Relaxed structures from a DFT study of Rh on Ca's site in CaF2 (Fm-3m)

They can include metastable forms and reference structures, such as a clean host or a free molecule. Learned potentials proposed many of the starting structures, and made any amorphous part.

A periodic cell (Ca38F78Rh, charge -4, atomic moments summing to 0.8 μB), relaxed in r2SCAN:
117
Lattice="-8.1575 5.4383 8.1575 -8.1575 -8.1575 5.4383 8.1575 5.4383 8.1575" pbc="T T T"
F -1.486 -1.523 1.502
Ca -2.698 0.008 2.641
F -4.032 -4.07 4.06
F -1.339 -1.353 4.095
F -4.079 -1.349 4.061
F -4.061 1.368 4.073
F 1.379 1.352 4.126
F -1.323 1.339 4.202
Ca -5.463 -5.431 5.421
Ca -2.709 -2.69 5.403
Ca -5.416 0.036 5.429
Ca 0.005 0.003 5.449
Ca -2.703 2.71 5.441
Ca 2.741 2.731 5.423
F -6.612 3.937 6.621
F -1.363 -1.354 6.731
F -4.063 -4.056 6.77
F -6.786 -4.018 6.819
F -6.77 -1.329 6.798
F -4.067 -1.343 6.757
F -6.802 1.325 6.786
F -4.069 1.365 6.782
F -1.352 1.362 6.829
F 1.379 1.369 6.808
F -3.997 4.086 6.799
F -1.326 4.078 6.798
F 1.336 4.073 6.779
F 3.991 4.055 6.802
F -6.64 -6.657 6.926
Ca -8.149 -5.448 8.115
Ca -5.435 -2.733 8.135
Ca -5.465 2.781 8.134
Ca -8.15 0.005 8.154
Ca 0.028 2.72 8.161
Ca -2.684 5.425 8.171
Ca 2.69 5.415 8.156
Ca -2.719 0.021 8.264
F -1.321 -1.416 9.286
F -4.187 -1.387 9.396
F -4.143 1.455 9.437
F -1.3 1.456 9.436
F -9.51 -4.083 9.529
F -6.794 -4.08 9.522
F -4.086 -4.092 9.486
F -9.521 -1.393 9.51
F -6.817 -1.38 9.504
F -9.51 1.292 9.493
F -6.798 1.308 9.497
F 1.391 1.371 9.511
F 4.008 4.05 9.515
F -4.005 4.098 9.525
F -1.325 4.103 9.527
F 1.334 4.084 9.532
F -6.664 3.965 9.62
Ca -8.136 2.746 10.824
Ca -5.45 5.438 10.828
Ca -8.146 -2.72 10.86
Ca -2.656 -2.524 10.918
Ca -0.156 -0.153 10.935
F -2.669 -0.064 10.909
Ca -10.877 -0.012 10.867
Ca -5.32 0.017 10.861
Ca -2.697 2.601 10.886
Ca 2.703 2.699 10.884
Ca -0.007 5.469 10.881
F -9.477 -1.363 12.219
F -6.846 -1.357 12.21
F -9.507 1.362 12.198
F -6.798 1.365 12.199
F -4.064 4.108 12.235
F -1.362 4.142 12.231
F 1.372 4.183 12.225
F -4.066 6.807 12.226
F -1.357 6.821 12.221
F 1.375 6.836 12.219
F -12.083 -1.393 12.267
F -4.282 -1.413 12.268
F -4.153 1.453 12.282
F -1.266 1.511 12.283
F 1.423 1.565 12.34
F -6.794 4.09 12.258
Rh -0.75 -2.186 12.791
Ca -2.613 -0.142 13.41
Ca -8.143 0.01 13.542
Ca -5.428 2.737 13.587
Ca 0.017 2.78 13.605
Ca -2.709 5.461 13.587
Ca 0.01 8.247 13.58
F -1.535 9.333 14.755
F -12.166 -1.351 14.949
F -9.499 -1.333 14.944
F -6.85 -1.348 14.938
F -6.79 1.349 14.885
F -9.518 1.355 14.869
F -6.777 4.09 14.902
F -4.075 6.79 14.944
F -1.34 6.765 14.949
F -4.216 -1.416 14.954
F -4.081 1.377 14.964
F -1.298 1.505 14.965
F -4.07 4.094 14.954
F -1.366 4.13 14.96
F -1.719 -0.969 15.351
Ca -8.145 2.697 16.25
Ca -10.876 0.028 16.302
Ca -5.402 0 16.273
Ca -2.713 2.688 16.287
Ca -5.445 5.441 16.337
Ca -2.701 8.221 16.298
F -9.494 1.344 17.546
F -6.791 4.029 17.496
F -6.769 1.353 17.558
F -4.065 1.358 17.678
F -4.057 4.077 17.656
F -4.061 6.795 17.668
Ca -5.489 2.75 19.021
F -6.303 4.583 19.917

A periodic cell (Ca19F40Rh, charge -4, atomic moments summing to 1 μB), relaxed in r2SCAN:
60
Lattice="-2.7192 5.4383 8.1575 8.1575 5.4383 2.7192 -8.1575 5.4383 -2.7192" pbc="T T T"
F -4.028 4.114 -1.301
F -4.003 6.732 -1.324
F -6.67 6.891 -1.21
Ca -2.645 2.494 -0.107
Ca -5.439 5.422 0.003
Ca -2.667 8.296 -0.041
Ca 0.054 5.406 0.094
F -4.078 4.015 1.284
F -1.357 4.04 1.341
F -4.075 6.821 1.295
F -1.343 6.762 1.349
F -6.784 6.753 1.447
F 1.28 4.081 1.51
F 3.836 4.077 1.524
F 1.301 6.749 1.498
F 3.856 6.704 1.492
F 1.493 9.367 1.525
F -4.159 9.518 1.469
F -1.531 9.302 1.69
Ca -2.674 5.399 2.611
Ca 0.007 2.655 2.781
Ca -5.41 8.136 2.842
Ca 0.007 8.163 2.785
Ca -2.68 10.861 2.771
Ca 2.648 5.407 2.862
F -4.003 6.704 3.856
F -9.194 9.241 3.937
F -1.331 4.078 4.02
F -1.344 6.744 4.035
F -3.968 9.516 4.112
F -6.671 9.57 4.136
F -4.001 12.203 4.129
F 1.327 4.031 4.2
F 1.332 6.795 4.196
F 4.021 6.762 4.163
F 1.371 9.512 4.173
F -1.339 12.22 4.249
F -1.337 9.453 4.279
F 6.668 6.929 4.352
Ca -0.045 5.423 5.525
Ca -2.839 7.907 5.528
Ca 2.758 8.143 5.532
Ca -5.309 10.817 5.539
Ca -0.048 10.838 5.54
Ca -2.775 13.743 5.528
F -5.172 7.802 5.72
F 4.175 9.526 6.574
F -1.101 6.984 6.703
F 1.347 9.503 6.812
F 1.29 12.211 6.771
F 1.486 6.747 6.873
F -3.904 9.498 6.924
F -3.948 12.132 6.901
F -1.29 9.528 6.976
F -1.326 12.167 6.958
Ca 0.072 8.114 8.241
Ca 2.714 10.922 8.167
Ca 0.085 13.595 8.242
F 3.185 8.702 8.648
Rh 4.629 10.737 10.059

A periodic cell (Ca19F40Rh, charge -4, atomic moments summing to 0.7 μB), relaxed in r2SCAN:
60
Lattice="-2.7192 5.4383 8.1575 8.1575 5.4383 2.7192 -8.1575 5.4383 -2.7192" pbc="T T T"
F -4.08 4.147 -1.328
F -6.659 6.849 -1.21
Ca -2.637 2.595 -0.094
Ca -5.468 5.387 -0.003
Ca -2.736 8.18 0.005
Ca 0.013 5.428 0.056
F -4.105 3.996 1.32
F -4.11 6.747 1.277
F -1.412 6.774 1.326
F -1.345 4.116 1.352
F 1.318 4.066 1.449
F 3.933 4.067 1.427
F -6.792 6.741 1.434
F -4.169 9.433 1.402
F 1.254 6.729 1.461
F 3.819 6.757 1.477
F -1.476 9.378 1.509
F 1.453 9.353 1.518
Ca 0.001 2.641 2.71
Ca -2.72 5.354 2.656
Ca -0.038 8.153 2.745
Ca -2.711 10.828 2.722
Ca 2.657 5.389 2.797
Ca -5.455 8.098 2.824
F -4.053 6.688 3.84
F -1.373 6.704 3.939
F -1.341 4.013 4.037
F -9.388 9.394 4.037
F -4.044 9.521 4.032
F 1.319 4.015 4.141
F 1.302 6.774 4.136
F -6.779 9.51 4.081
F -3.991 12.2 4.135
F 3.938 6.686 4.168
F -1.352 9.474 4.176
F 1.353 9.485 4.171
F -1.3 12.171 4.263
F 6.462 7.072 4.515
Ca -0.072 5.404 5.467
Ca -2.81 8.022 5.513
Ca 2.735 8.104 5.492
Ca -5.366 10.787 5.482
Ca -0.006 10.805 5.527
Ca -2.695 13.615 5.488
F -5.176 7.832 5.709
F -0.867 7.193 6.41
F 4.124 9.455 6.682
F 1.536 6.692 6.839
F -3.973 9.634 6.846
F -4.024 12.148 6.841
F -6.735 12.217 6.782
F 1.278 12.172 6.794
F 1.401 9.452 6.858
F -1.302 9.622 6.933
F -1.354 12.237 6.915
Rh -3.523 6.189 7.344
Ca -0.016 8.122 8.203
Ca 0.039 13.611 8.214
Ca 2.779 10.941 8.251
F 3.73 9.097 9.187

A periodic cell (Ca19F40Rh, charge +3), relaxed in HSE06 with forces of up to 0.33 eV/Å left:
60
Lattice="-2.7192 5.4383 8.1575 8.1575 5.4383 2.7192 -8.1575 5.4383 -2.7192" pbc="T T T"
F -7.015 6.588 -1.572
F -4.206 4.065 -1.326
F -4.207 6.813 -1.325
Ca -2.778 2.809 0.026
Ca 0.001 5.44 0.001
Ca -2.777 8.07 0.026
Rh -0.005 10.873 0.002
Ca -5.389 5.439 0.091
F -1.149 9.727 1.144
F 1.144 9.729 1.149
F 1.414 4.032 1.35
F -6.801 6.816 1.256
F -1.348 4.032 1.413
F -4.068 4.098 1.43
F -4.068 6.781 1.43
F -1.349 6.846 1.414
F 1.414 6.846 1.35
F -3.975 9.5 1.356
Ca 2.8 5.439 2.707
Ca -5.438 8.159 2.72
Ca 0.025 2.809 2.781
Ca -2.704 5.438 2.8
Ca 0.026 8.07 2.779
Ca -2.809 10.878 2.767
F 7.011 6.59 3.862
F -1.391 9.504 3.951
F 1.356 9.5 3.977
F -1.392 12.252 3.95
F 1.431 4.097 4.069
F 1.43 6.782 4.07
F 4.183 6.816 4.075
F -6.9 9.501 4.084
F -4.147 9.536 4.089
F -4.147 12.219 4.089
F -1.325 4.065 4.209
F -4.073 6.816 4.182
F -1.325 6.813 4.209
F -9.726 9.73 4.297
Ca 0.092 5.438 5.39
Ca -2.744 8.248 5.379
Ca 2.721 8.157 5.439
Ca -0.013 10.879 5.359
Ca -2.743 13.508 5.379
Ca -5.517 10.877 5.452
F -1.368 9.47 6.746
F 1.351 9.536 6.728
F 1.351 12.219 6.729
F -1.369 12.284 6.746
F 1.257 6.817 6.803
F -4.131 9.471 6.809
F -4.131 12.284 6.808
F 4.083 9.501 6.901
F -3.859 6.589 7.009
F -1.571 6.587 7.018
Ca 0.062 8.248 8.133
Ca 2.672 10.878 8.068
Ca 0.061 13.508 8.133
F 1.489 9.504 9.485
F 1.49 12.252 9.485
F 4.297 9.727 9.727

A periodic cell (Ca19F40Rh, charge +2, net moment 1 μB), relaxed in HSE06:
60
Lattice="-2.7192 5.4383 8.1575 8.1575 5.4383 2.7192 -8.1575 5.4383 -2.7192" pbc="T T T"
F -6.981 6.634 -1.684
F -4.208 4.064 -1.323
F -4.197 6.805 -1.322
Ca -2.764 2.764 0.02
Ca 0.001 5.44 0.001
Rh 0 10.875 0.002
Ca -5.402 5.442 0.069
Ca -2.768 8.097 0.072
F -6.791 6.821 1.25
F 1.031 9.682 1.181
F 1.412 6.848 1.341
F -1.356 3.946 1.406
F 1.408 4.027 1.364
F -4.062 4.085 1.407
F -1.357 6.692 1.366
F -4.085 6.772 1.443
F -1.438 9.403 1.425
F -4.118 9.495 1.353
Ca 2.766 5.434 2.712
Ca -0.043 8.107 2.732
Ca -5.453 8.175 2.736
Ca -2.768 10.794 2.741
Ca 0.022 2.79 2.782
Ca -2.715 5.423 2.79
F 6.96 6.443 3.91
F 1.366 9.508 3.965
F -1.376 12.246 3.961
F 1.365 4.108 4.082
F -1.357 6.798 4.067
F 1.411 6.805 4.056
F 4.179 6.797 4.071
F -6.896 9.52 4.089
F -4.128 9.511 4.102
F -1.36 9.518 4.092
F -4.082 12.208 4.076
F -1.342 4.071 4.198
F -4.083 6.809 4.194
F -9.677 9.874 4.249
Ca 0.051 5.521 5.417
Ca 2.736 8.142 5.423
Ca -2.674 8.21 5.426
Ca -5.483 10.884 5.446
Ca -0.002 10.894 5.368
Ca -2.739 13.526 5.377
F -1.28 6.914 6.734
F 1.368 9.545 6.715
F 1.401 6.821 6.806
F -4.129 9.468 6.818
F -1.361 9.624 6.793
F 1.345 12.231 6.752
F -4.125 12.29 6.794
F -1.361 12.37 6.752
F 4.074 9.496 6.909
F -3.747 6.635 6.979
Ca 0.052 8.221 8.087
Ca 2.685 10.873 8.09
Ca 0.045 13.552 8.139
F 1.479 9.511 9.482
F 1.491 12.253 9.481
F 4.263 9.683 9.841

A periodic cell (Ca19F40Rh, charge +1), relaxed in HSE06 with forces of up to 0.11 eV/Å left:
60
Lattice="-2.7192 5.4383 8.1575 8.1575 5.4383 2.7192 -8.1575 5.4383 -2.7192" pbc="T T T"
F -6.914 6.386 -1.484
F -4.153 6.812 -1.37
Ca -2.734 2.767 -0.073
Ca -5.41 5.353 0.024
Ca -2.746 8.136 -0.003
F -0.976 9.625 1.215
F 1.387 3.901 1.343
F -6.806 6.791 1.269
F -4.072 6.79 1.311
F -1.343 4.034 1.394
F -4.061 4.072 1.393
F 1.329 6.612 1.355
F -1.372 6.84 1.384
F 3.992 6.771 1.375
F -3.964 9.511 1.351
F 1.642 9.185 1.644
Ca 0.015 2.713 2.714
Ca -2.707 5.444 2.725
Ca 2.757 5.405 2.715
Ca -5.449 8.144 2.677
Ca -2.742 10.886 2.708
Ca 0.076 8.096 2.762
F 6.93 6.684 3.688
F -4.059 6.808 3.945
F -1.388 12.256 3.948
F 1.377 4.067 4.047
F -6.884 9.503 4.048
F -1.393 9.52 3.966
F -4.144 9.557 4.03
F 1.425 6.757 4.101
F 4.166 6.811 4.083
F -4.097 12.247 4.084
F -1.33 4.06 4.184
F -1.326 6.793 4.164
F 1.341 9.507 4.187
F -9.649 9.628 4.442
Ca 0.024 5.429 5.425
Ca -2.794 8.22 5.371
Ca -5.475 10.909 5.417
Ca -0.013 10.868 5.405
Ca -2.734 13.6 5.417
Ca 2.731 8.171 5.453
F -4.361 7.129 6.487
F -1.346 9.474 6.748
F 1.342 12.242 6.738
F -1.374 12.28 6.738
F 1.247 6.804 6.78
F -6.71 9.543 6.756
F 1.354 9.526 6.821
F -4.048 9.702 6.776
F -4.105 12.414 6.789
F -1.743 6.688 6.915
F 4.087 9.524 6.863
Rh -2.716 5.438 8.145
Ca 0.027 8.176 8.133
Ca -2.719 10.876 8.144
Ca 2.692 10.962 8.108
Ca 0.015 13.549 8.205
F 1.434 9.502 9.501
F 4.197 9.93 9.617

A periodic cell (Ca19F40Rh, net moment 3 μB), relaxed in HSE06:
60
Lattice="-2.7192 5.4383 8.1575 8.1575 5.4383 2.7192 -8.1575 5.4383 -2.7192" pbc="T T T"
F -4.083 4.076 -1.357
F -6.814 6.785 -1.373
F -4.081 6.801 -1.357
Ca -2.709 2.712 0.003
Ca -5.442 5.44 -0.009
Ca 0.001 5.439 0.001
Ca -2.708 8.167 0.002
Rh 0.001 10.876 0.002
F -1.34 9.531 1.345
F 1.345 9.533 1.344
F -4.076 4.08 1.361
F -1.357 4.075 1.364
F 1.363 4.077 1.363
F -6.794 6.8 1.353
F -4.075 6.801 1.363
F -1.358 6.8 1.361
F 1.364 6.804 1.36
F -4.073 9.519 1.359
Ca 0.001 2.712 2.711
Ca -2.719 5.439 2.721
Ca 2.722 5.442 2.721
Ca -5.436 8.158 2.721
Ca 0 8.163 2.713
Ca -2.708 10.876 2.714
F -1.359 4.076 4.084
F 1.36 4.079 4.079
F -4.08 6.798 4.089
F -1.36 6.8 4.083
F 1.361 6.798 4.081
F 4.087 6.8 4.082
F 6.816 6.785 4.067
F -9.533 9.532 4.092
F -6.804 9.516 4.077
F -4.078 9.519 4.078
F -1.357 9.517 4.076
F 1.362 9.518 4.07
F -4.077 12.238 4.08
F -1.359 12.241 4.075
Ca -0.009 5.441 5.444
Ca -2.718 8.154 5.445
Ca 2.719 8.158 5.438
Ca -5.439 10.875 5.438
Ca 0.001 10.878 5.437
Ca -2.718 13.605 5.447
F -4.061 6.783 6.816
F -1.377 6.785 6.814
F 1.356 6.798 6.8
F -4.081 9.513 6.799
F -1.36 9.517 6.798
F 1.357 9.516 6.796
F 4.077 9.516 6.806
F -4.08 12.24 6.796
F -1.361 12.242 6.795
F 1.359 12.237 6.798
Ca -0.009 8.15 8.158
Ca 2.725 10.877 8.167
Ca -0.008 13.605 8.156
F 1.364 9.515 9.516
F 4.096 9.531 9.531
F 1.366 12.241 9.516

A periodic cell (Ca19F40Rh, charge -1, net moment 2 μB), relaxed in HSE06:
60
Lattice="-2.7192 5.4383 8.1575 8.1575 5.4383 2.7192 -8.1575 5.4383 -2.7192" pbc="T T T"
F -6.731 6.86 -1.34
Rh 0.001 0.001 0.001
Ca -2.697 2.687 -0.005
Ca -5.458 5.434 -0.025
Ca 0.001 5.439 0.001
Ca -2.724 8.156 0.01
F -1.361 4.045 1.341
F -4.078 4.069 1.342
F -1.364 6.718 1.316
F 1.346 4.091 1.373
F 4.057 4.089 1.365
F -6.798 6.791 1.371
F -4.096 6.792 1.35
F 1.351 6.79 1.364
F 4.065 6.799 1.367
F -4.169 9.528 1.35
F 1.377 9.458 1.428
F -1.58 9.303 1.574
Ca -0.009 2.689 2.699
Ca -2.723 5.427 2.691
Ca 2.694 5.438 2.717
Ca -5.446 8.158 2.718
Ca -0.022 8.16 2.72
Ca -2.716 10.863 2.729
F -1.373 4.078 4.045
F -1.384 6.782 3.995
F -9.448 9.521 4.015
F 1.324 4.069 4.079
F -4.084 6.794 4.051
F 1.352 6.805 4.083
F 4.053 6.794 4.078
F 6.73 6.796 4.144
F -6.77 9.523 4.081
F -4.069 9.512 4.076
F 1.366 9.523 4.108
F -4.041 12.247 4.08
F -1.344 12.239 4.113
F -1.333 9.535 4.164
Ca -0.001 5.454 5.429
Ca -2.695 8.156 5.439
Ca 2.729 8.158 5.441
Ca -5.412 10.878 5.441
Ca 0.006 10.89 5.468
Ca -2.709 13.627 5.46
F -1.137 7.014 6.585
F -4.094 6.859 6.731
F 1.452 6.789 6.809
F -6.782 9.517 6.792
F -4.068 9.526 6.795
F 1.379 9.524 6.809
F 4.081 9.526 6.788
F -1.353 9.599 6.842
F -6.774 12.228 6.794
F -4.063 12.225 6.786
F 1.361 12.248 6.817
F -1.356 12.272 6.818
Ca 0.007 8.161 8.149
Ca 2.741 10.882 8.184
Ca -0.02 13.63 8.164
F 4.013 9.457 9.499

A periodic cell (Ca19F40Rh, charge -2, net moment 1 μB), relaxed in HSE06:
60
Lattice="-2.7192 5.4383 8.1575 8.1575 5.4383 2.7192 -8.1575 5.4383 -2.7192" pbc="T T T"
F -6.651 6.926 -1.223
Ca -2.732 2.726 0.044
Ca -5.468 5.438 -0.03
Ca -0.005 5.438 0.002
Ca -2.732 8.15 0.044
F -4.106 4.081 1.346
F -1.382 4.114 1.331
F -4.106 6.795 1.346
F -1.382 6.762 1.331
F 1.316 4.109 1.382
F 4.003 4.098 1.41
F -6.81 6.785 1.427
F 1.316 6.767 1.382
F 4.002 6.777 1.41
F -4.154 9.526 1.375
F -1.51 9.391 1.489
F 1.507 9.389 1.496
Ca -0.011 2.666 2.68
Ca -2.723 5.438 2.731
Ca 2.666 5.438 2.74
Ca -5.456 8.167 2.727
Ca -0.011 8.21 2.68
Ca -2.681 10.876 2.704
F -1.351 4.053 3.983
F -4.102 6.815 3.996
F -1.35 6.823 3.983
F -9.262 9.295 3.954
F 1.327 4.068 4.091
F 1.327 6.808 4.091
F 4.004 6.789 4.094
F -6.706 9.531 4.097
F -4.033 9.51 4.073
F -1.336 9.532 4.145
F 1.347 9.529 4.147
F -4.033 12.242 4.073
F -1.336 12.221 4.145
F 6.647 6.923 4.208
Ca -0.045 5.438 5.421
Ca -2.702 8.112 5.438
Ca 2.701 8.147 5.446
Ca -5.373 10.877 5.443
Ca -2.702 13.641 5.438
Ca -0.008 10.876 5.497
F -4.316 7.021 6.673
F -1.105 7.018 6.674
F 4.055 9.499 6.716
F 1.451 6.783 6.816
F -6.725 9.529 6.797
F 1.369 9.515 6.842
F -4.031 9.554 6.796
F -1.348 9.555 6.849
F -6.725 12.224 6.797
F -4.031 12.2 6.796
F -1.348 12.197 6.849
F 1.369 12.237 6.842
Rh -2.711 5.438 6.91
Ca 0.018 8.162 8.218
Ca 2.762 10.876 8.166
Ca 0.018 13.591 8.218
F 3.843 9.295 9.393

A periodic cell (Ca19F40Rh, charge -3), relaxed in HSE06:
60
Lattice="-2.7192 5.4383 8.1575 8.1575 5.4383 2.7192 -8.1575 5.4383 -2.7192" pbc="T T T"
Ca -2.751 2.743 -0.074
Ca -5.577 5.456 -0.144
Ca -2.693 8.199 -0.046
Rh 0.867 0.83 0.465
F -1.381 4.172 1.24
F -4.109 4.095 1.28
F 1.273 6.66 1.322
F -4.07 6.824 1.291
F -1.366 6.786 1.291
F 3.99 6.802 1.33
F -4.153 9.551 1.333
F 1.356 4.066 1.379
F 4.033 4.127 1.378
F -6.719 6.888 1.424
F -1.566 9.353 1.454
F 1.755 9.033 1.698
F 0.231 11.097 2.328
Ca -0.025 2.559 2.571
Ca -2.72 5.445 2.613
Ca 2.628 5.452 2.696
Ca -5.408 8.19 2.679
Ca -0.032 8.257 2.684
Ca -2.64 10.873 2.693
F -1.388 4.094 3.948
F -9.368 9.351 3.876
F -4.073 6.798 3.984
F -1.412 6.799 4.013
F 3.872 6.782 4.023
F -6.719 9.544 4.026
F -4.047 9.527 4.046
F -4.063 12.257 4.035
F 1.318 4.095 4.063
F 1.246 6.82 4.058
F -1.378 9.506 4.152
F 1.347 9.52 4.225
F -1.374 12.242 4.207
F 6.308 7.141 4.336
Ca -0.033 5.411 5.404
Ca 2.713 8.17 5.392
Ca -5.411 10.919 5.393
Ca 0.024 10.906 5.413
Ca -2.711 13.642 5.417
Ca -2.734 8.13 5.46
F -4.269 6.945 6.614
F -1.288 6.843 6.66
F 1.407 6.808 6.741
F 4.083 9.542 6.695
F -6.667 9.568 6.695
F -4.029 9.571 6.721
F -4.016 12.218 6.75
F -1.32 9.529 6.786
F 1.392 9.543 6.831
F -1.326 12.193 6.827
F -6.69 12.293 6.767
F 1.389 12.261 6.794
Ca -2.702 10.846 8.123
Ca 0.006 13.629 8.11
Ca -0.006 8.142 8.177
Ca 2.731 10.882 8.163
F 3.954 9.407 9.339

A periodic cell (Ca19F40Rh, charge -4, net moment 1 μB), relaxed in HSE06:
60
Lattice="-2.7192 5.4383 8.1575 8.1575 5.4383 2.7192 -8.1575 5.4383 -2.7192" pbc="T T T"
Rh -7.451 5.898 -1.936
Ca -5.505 5.595 -0.069
F -5.557 7.998 -0.082
Ca -2.766 2.709 -0.034
Ca -2.818 8.204 -0.043
F -1.469 4.217 1.183
F -1.365 6.825 1.239
F -4.168 4.045 1.306
F 1.185 4.144 1.323
F -3.978 6.738 1.4
F 1.306 6.737 1.351
F 3.982 6.807 1.378
F -4.109 9.597 1.399
F -1.562 9.368 1.452
F -6.837 6.68 1.604
F 1.555 9.267 1.556
Ca -2.721 5.362 2.638
Ca -5.433 8.132 2.582
Ca 0.123 2.518 2.667
Ca 2.613 5.322 2.69
Ca -0.052 8.192 2.675
Ca -2.645 10.879 2.702
F -1.457 6.741 3.9
F -9.39 9.36 3.889
F -1.396 4.034 3.967
F 3.857 6.745 4.012
F -4.118 6.765 4.016
F 1.23 6.778 4.034
F -4.047 9.479 4.024
F -4.032 12.224 4.019
F -6.712 9.431 4.058
F -1.389 9.468 4.14
F 1.263 4.113 4.161
F 1.297 9.465 4.165
F -1.341 12.149 4.235
F 6.292 7.247 4.478
Ca -2.752 8.104 5.439
Ca 2.667 8.117 5.392
Ca -5.397 10.835 5.37
Ca -2.705 13.601 5.417
Ca -0.048 5.421 5.451
Ca -0.018 10.784 5.53
F -1.02 7.152 6.359
F 1.486 6.68 6.724
F -4.246 6.894 6.662
F -6.714 9.524 6.746
F -4.063 9.519 6.707
F 4.06 9.501 6.714
F -6.589 12.198 6.689
F -4.004 12.179 6.696
F 1.361 9.433 6.833
F -1.412 9.583 6.844
F -1.338 12.222 6.855
F 1.354 12.187 6.885
Ca -2.76 10.896 8.118
Ca -0.007 13.629 8.149
Ca 2.726 10.851 8.166
Ca -0.142 7.994 8.32
F 3.943 9.353 9.359
F 1.331 9.624 9.464

A periodic cell (Ca19F40Rh, charge -5), relaxed in HSE06 with forces of up to 0.12 eV/Å left:
60
Lattice="-2.7192 5.4383 8.1575 8.1575 5.4383 2.7192 -8.1575 5.4383 -2.7192" pbc="T T T"
F -4.02 4.025 -1.254
F -6.575 6.941 -1.007
Ca -2.361 2.547 -0.219
Ca -5.423 5.345 0.01
Ca -2.79 8.111 -0.025
Ca 0.01 5.47 0.071
F -4.071 6.699 1.243
F -1.399 4.076 1.297
F -1.363 6.751 1.304
F -4.129 3.941 1.38
F 1.386 6.755 1.41
F -4.171 9.395 1.392
F 3.829 3.88 1.452
F 1.202 4.115 1.488
F -6.791 6.684 1.53
F -1.543 9.343 1.481
F 1.486 9.338 1.518
F 4.101 6.564 1.572
Ca -2.755 5.305 2.628
Ca -2.745 10.842 2.719
Ca -0.017 2.642 2.766
Ca 2.648 5.307 2.796
Ca -0.042 8.175 2.771
Ca -5.512 8.112 2.85
F -4.17 6.579 3.748
F -1.498 6.776 3.829
F -1.362 4.078 4.008
F 1.279 6.667 4.028
F -9.264 9.239 3.974
F -4.037 9.518 3.994
F -6.76 9.493 4.14
F 1.385 9.492 4.126
F -1.352 9.645 4.061
F 1.311 3.955 4.166
F 3.883 6.622 4.235
F -4.044 12.181 4.166
F -1.315 12.245 4.254
F 6.536 6.953 4.383
Ca -2.671 8.087 5.499
Ca 2.593 8.059 5.508
Ca -5.385 10.741 5.47
Ca -2.707 13.646 5.527
Ca -0.328 5.617 5.552
F -5.15 7.867 5.629
Ca 0.013 10.735 5.553
F -0.196 7.976 5.659
F 4.134 9.381 6.727
F -3.937 9.679 6.821
F -6.727 12.08 6.767
F -4.054 12.208 6.832
F 1.436 6.627 6.901
F 1.509 9.534 6.936
F 1.243 12.148 6.862
F -1.394 12.208 6.906
F -1.32 9.691 7.003
Rh -2.651 6.201 7.271
Ca -0.207 8.007 8.065
Ca 2.955 10.99 8.212
Ca 0.089 13.555 8.248
F 3.775 9.263 9.36

A periodic cell (Ca19F40Rh, charge +3), relaxed in DD-RSH-CAM:
60
Lattice="-2.7192 5.4383 8.1575 8.1575 5.4383 2.7192 -8.1575 5.4383 -2.7192" pbc="T T T"
F -7.045 6.562 -1.591
F -4.207 4.065 -1.322
F -4.207 6.813 -1.322
Rh 0.001 0.001 0.001
Ca -2.781 2.806 0.024
Ca 0.001 5.439 0.001
Ca -2.781 8.072 0.024
Ca -5.394 5.439 0.09
F -1.126 9.755 1.112
F 1.112 9.755 1.128
F -6.799 6.818 1.257
F -1.352 4.03 1.415
F 1.415 4.03 1.354
F -4.069 4.098 1.426
F -4.069 6.78 1.426
F -1.352 6.848 1.415
F 1.415 6.848 1.354
F -3.974 9.498 1.358
Ca 2.805 5.439 2.711
Ca -5.438 8.158 2.72
Ca 0.025 2.806 2.782
Ca -2.709 5.439 2.805
Ca 0.025 8.072 2.782
Ca -2.807 10.877 2.763
F 7.031 6.562 3.831
F -1.396 9.503 3.951
F 1.358 9.498 3.976
F -1.396 12.252 3.951
F 1.426 4.098 4.071
F 1.426 6.78 4.071
F 4.183 6.818 4.077
F -6.9 9.499 4.082
F -4.143 9.537 4.088
F -4.143 12.218 4.088
F -1.321 4.065 4.208
F -4.075 6.818 4.183
F -1.321 6.813 4.208
F -9.748 9.755 4.328
Ca 0.09 5.439 5.396
Ca -2.742 8.244 5.377
Ca 2.72 8.158 5.439
Ca -5.523 10.877 5.448
Ca -0.008 10.878 5.354
Ca -2.742 13.511 5.377
F -1.365 9.469 6.744
F 1.352 9.537 6.733
F 1.352 12.218 6.733
F -1.365 12.286 6.744
F 1.257 6.818 6.801
F -4.132 9.469 6.805
F -4.132 12.286 6.805
F 4.082 9.499 6.902
F -3.83 6.562 7.031
F -1.591 6.562 7.046
Ca 0.063 8.244 8.135
Ca 2.677 10.877 8.069
Ca 0.063 13.511 8.135
F 1.489 9.503 9.48
F 1.489 12.252 9.48
F 4.328 9.755 9.751

A periodic cell (Ca19F40Rh, charge +1), relaxed in DD-RSH-CAM:
60
Lattice="-2.7192 5.4383 8.1575 8.1575 5.4383 2.7192 -8.1575 5.4383 -2.7192" pbc="T T T"
F -6.925 6.337 -1.486
F -4.153 6.814 -1.374
Ca -2.735 2.763 -0.077
Ca -5.414 5.343 0.021
Ca -2.757 8.125 0
F -0.934 9.633 1.203
F 1.392 3.888 1.347
F -6.809 6.796 1.272
F -4.081 6.787 1.308
F -1.342 4.034 1.4
F -4.061 4.072 1.389
F 1.325 6.602 1.354
F -1.38 6.839 1.382
F 3.986 6.77 1.374
F -3.962 9.507 1.352
F 1.665 9.16 1.666
Ca 0.016 2.719 2.72
Ca -2.711 5.445 2.725
Ca 2.76 5.414 2.713
Ca -5.45 8.139 2.686
Ca -2.753 10.882 2.718
Ca 0.078 8.099 2.758
F 6.939 6.678 3.643
F -4.057 6.806 3.937
F -1.394 12.257 3.938
F 1.386 4.069 4.047
F -6.887 9.508 4.042
F -1.398 9.522 3.97
F -4.144 9.555 4.032
F 1.426 6.759 4.1
F 4.169 6.807 4.089
F -4.104 12.245 4.085
F -1.324 4.057 4.193
F -1.32 6.792 4.161
F 1.338 9.508 4.194
F -9.658 9.636 4.488
Ca 0.035 5.432 5.414
Ca -2.797 8.215 5.373
Ca 2.731 8.175 5.446
Ca -5.479 10.901 5.418
Ca -0.007 10.869 5.407
Ca -2.734 13.596 5.41
F -4.383 7.154 6.465
F -1.339 9.475 6.749
F 1.342 12.242 6.742
F -1.376 12.28 6.731
F 1.244 6.808 6.779
F -6.704 9.544 6.757
F 1.362 9.527 6.824
F -4.043 9.713 6.776
F -4.11 12.426 6.784
F -1.784 6.681 6.927
F 4.091 9.519 6.859
Rh -2.718 5.439 8.144
Ca 0.039 8.189 8.132
Ca -2.719 10.876 8.144
Ca 2.696 10.971 8.11
Ca 0.017 13.551 8.208
F 1.435 9.501 9.505
F 4.207 9.977 9.617
